First-principles data

- rhombohedral strontium zirconium oxide SrZrO3 (R3m): PBE formation energy per atom -3.3 eV per atom [measured: SrZrO3 (Pnma): formation enthalpy -1767.3 kJ/mol (298 K)]
- w-BN: PBE formation energy per atom -1.2 eV per atom [measured: formation enthalpy -263.2 kJ/mol (powder, 298.15 K, fluorine bomb calorimetry)]
- monoclinic platinum palladium silicide PtPdSi2 (P21/m): rev-vdW-DF2 (remark: doubtful: it includes the strain energy of another functional's geometry) formation energy per atom -0.6 eV per atom
- tetragonal Sc-Mg compound ScMg2 (I41/amd): LDA (remark: doubtful: it includes the strain energy of another functional's geometry) formation energy per atom 0.0 eV per atom
- monoclinic FeNbO4 (P2/c): r2SCAN (remark: not the ground state) formation energy per atom -2.4 eV per atom
- trigonal ordered Mg0.25Cd0.5Zn0.25O (P3m1): PBE formation energy per atom -1.5 eV per atom
- hexagonal TlGaSeTe (P63mc): optB88-vdW (remark: doubtful: it includes the strain energy of another functional's geometry) formation energy per atom -0.2 eV per atom
- Mg2GeHfO6 (Cc): PBE formation energy per atom -2.5 eV per atom
- tetragonal ordered InP0.5Sb0.5 (P-4m2): PBE formation energy per atom -0.1 eV per atom
- trigonal Al3As2Sb (P3m1): LDA formation energy per atom -0.3 eV per atom
- rhombohedral niobium manganese oxide NbMn6O12 (R-3): PBE+U formation energy per atom -2.1 eV per atom
- trigonal Co-Cu compound CoCu2 (P-3m1): WC formation energy per atom 0.1 eV per atom
- rhombohedral Ta3Al2C3Si2 (R3m): PET-OMAD-S (machine-learned potential) formation energy per atom -0.3 eV per atom
- monoclinic Mg-Mo-Al compound MgMo4Al (C2/m): revTPSS (remark: doubtful: it includes the strain energy of another functional's geometry) formation energy per atom 0.1 eV per atom
- MgHgSe2 (R3m): PET-MAD-S 1.6 (machine-learned potential) formation energy per atom -0.9 eV per atom
- Pb3ZrTi2O9 (P4mm): LDA (remark: doubtful: it includes the strain energy of another functional's geometry) formation energy per atom -2.7 eV per atom
- WMoO5 (I4mm): PBEsol formation energy per atom -1.9 eV per atom
- Al2SeS (R3m): PBE+D3 formation energy per atom -0.8 eV per atom
- Nb2TaMoP4 (P-6m2): MACE-MPA-0 (machine-learned potential) formation energy per atom -0.9 eV per atom
- orthorhombic Ta-Ti-Al compound TaTi2Al6 (C222): PET-OMat-S (machine-learned potential) formation energy per atom -0.1 eV per atom
- trigonal ordered Sn0.5Si0.5C (P3m1): rSCAN formation energy per atom 0.4 eV per atom
- CoPtNi (P3m1): PBEsol formation energy per atom 0.0 eV per atom
- CdZnSeTe (R3m): LDA (remark: doubtful: it includes the strain energy of another functional's geometry) formation energy per atom -0.5 eV per atom
- orthorhombic Na-Sn compound NaSn2 (Fmmm): PBEsol formation energy per atom -0.1 eV per atom [measured: NaSn2 (phase not stated): formation enthalpy -20 kcal/mol, or -0.289 eV/atom (298 K)]
- monoclinic ordered PbS0.5Se0.5 (C2/m): PBEsol formation energy per atom -0.6 eV per atom
- rhombohedral ordered HfSi1.5Ge2.5 (R3m): PET-MAD-S 1.6 (machine-learned potential) formation energy per atom 0.2 eV per atom
- trigonal gallium aluminum nitride Ga2AlN3 (P3m1), P3m1 ordering, 33% unlike pairs: optB88-vdW (remark: doubtful: it includes the strain energy of another functional's geometry) formation energy per atom -1.1 eV per atom
- PbCaTiSnO6 (F-43m): PBEsol formation energy per atom -2.3 eV per atom
- trigonal indium gallium aluminum arsenide In2Ga3AlAs6 (P3m1): AM05 (remark: doubtful: it includes the strain energy of another functional's geometry) formation energy per atom -0.3 eV per atom
- hexagonal TlVP2Br2 (P-6m2): vdW-DF2 (remark: doubtful: it includes the strain energy of another functional's geometry) formation energy per atom -0.5 eV per atom
- rhombohedral ordered Sc0.5Al0.5N (R-3m): LDA (remark: doubtful: it includes the strain energy of another functional's geometry) formation energy per atom -2.0 eV per atom
- tetragonal CuBS2 (I-42d): PBE formation energy per atom -0.3 eV per atom